DFT results

Formula	Space group	System	measured	Functional	Remark	Result
Tl$_2$Ni$_3$Se$_4$	Fmmm, No. 69	shear strain of +3.6% between the [010] and [100] directions	-	HSE06	-	computed VBM–CBM gap 0.95 eV
MgIn$_2$SiN$_4$	I-42m, No. 121	+1.6% equibiaxial strain in (001)	-	MS0	-	direction-averaged hole mass m$_h$ (harmonic mean) 0.900 m0
V$_6$Ga$_2$C	I4/mmm, No. 139	-0.75% equibiaxial strain in (100)	-	r2SCAN	-	atomic volume 12.8 Å³/atom
CdV$_2$O$_4$	Cmcm, No. 63	-	-	PBEsol	not the ground state	lowest zone-center optical phonon frequency (negative if imaginary) 85.78 cm-1
NbFe6Ge4Si2	P6/mmm	-	-	PBEsol	doubtful	atomic volume 12.5 Å³/atom
WPtS2Se2	Pm	-	-	rev-vdW-DF2	-	ΔE$_f$ -0.32 eV per atom
AlB2-type chromium diboride	-	-	band gap = 0 eV (a metal, no gap)	BLYP+SOC	-	computed VBM–CBM gap 0.00 eV
Zr$_2$Mn$_6$B	Fm-3m, No. 225	120° magnetic order	-	WC	doubtful: it includes the strain energy of another functional's geometry	energy relative to the ferromagnetically initialized state 90.36 meV per Mn atom
HfMnCoSn	F-43m	-	-	BEEF-vdW	-	ΔE$_f$ -0.22 eV per atom
Nb$_8$Co$_4$SnSb$_3$	Cm, No. 8	-3.6% equibiaxial strain in (100)	-	PBEsol	-	density of states N(E) averaged over approximately E$_F$ ± 0.4 eV 0.902 states/eV per atom; strain energy 27.15 meV/atom; avg. in-plane stress (+ = tension) -7.902 GPa
SrCuSF	P4/nmm, No. 129	-	-	r2SCAN	-	average electron effective mass 0.35 m0
GaAlSe2	P-6m2	-2% biaxial strain in the (0001) plane	-	PBEsol+D3(BJ)	-	average electron effective mass 0.56 m0
Fe3Si	Fm-3m	-	ordered moment = 2.2 μB (for Fe)	LDA	-	density of states N(E) averaged over approximately E$_F$ ± 0.2 eV 1.119 states/eV per atom; ⟨v$_F$⟩ 1.617 10⁵ m/s; spin polarization ratio near the Fermi energy 39.51 %; maximum local spin moment 2.329 μB
MgCu$_5$S$_5$Se	P3m1, No. 156	-1.5% equibiaxial strain in (0001)	-	r2SCAN	-	computed VBM–CBM gap 0.00 eV
CuZnF$_5$	C2/m, No. 12	-	-	r2SCAN	-	magnetization M 0.21 μB per atom
TmAgTe2	R-3m	-	-	MACE-MPA-0 (machine-learned potential)	-	elastic constant C$_{44}$ 3.32 GPa; ν$_{VRH}$ 0.399
fergusonite YNbO4	C2/c	-2.25% biaxial strain in the (010) plane	unstrained YNbO4 (monoclinic fergusonite, C2/c): band gap = 4.56 eV (powder, 300 K, diffuse reflectance)	TASK	-	computed lowest direct bandgap 4.897 eV
Zr2TiWSi4	Pm	+2.25% biaxial strain in the (001) plane, other dimensions held	-	r2SCAN	-	density of states N(E) averaged over approximately E$_F$ ± 0.2 eV 0.519 states/eV per atom; strain energy 18.97 meV/atom; avg. in-plane stress (+ = tension) 8.095 GPa
Ta3MoN2	P3m1	-1.5% biaxial strain in the (0001) plane	-	HSE06	-	computed VBM–CBM gap 0.00 eV
Pb$_2$ZnSeTe$_2$	I4/mmm, No. 139	-	-	PET-OMat-S (machine-learned potential)	-	lowest zone-center optical phonon frequency (negative if imaginary) -112.7 cm-1
BaZrO3	I4/mcm	-	-	HSE06	-	incompressibility 160 GPa
C5H12Cl2N2Pd	P212121	at 1.5 GPa	-	r²SCAN+rVV10	-	computed lowest direct bandgap 2.422 eV
aluminum tantalate	Cmc2$_1$, No. 36	-	AlTaO4 (alumotantite, Pbcn): density = 7.47 g/cm³	r2SCAN	-	density 6.334 g/cm³; average nearest-neighbor distance ⟨d$_{NN}$⟩ 1.835 Å; length of lattice vector a 3.605 Å; b-axis length 16.03 Å; cell length c 4.935 Å; ⟨d$_{NN}$⟩ (Al site, 7-fold coordination) 2.213 Å
MgZr$_3$Pt$_2$	P4/mmm, No. 123	-	-	r2SCAN	-	elastic constant C$_{33}$ 148.1 GPa; elastic constant C$_{44}$ 36.42 GPa; ν$_{VRH}$ 0.379; longitudinal acoustic velocity (polycrystalline average) 4.168 km/s; transverse elastic wave velocity in the polycrystal 1.839 km/s; θ$_D$ from elastic constants 230.2 K